hexagonal MgB2; LAK; volume: 9.5 Å³ per atom; vs observed: volume = 9.68 Å³/atom (diffraction)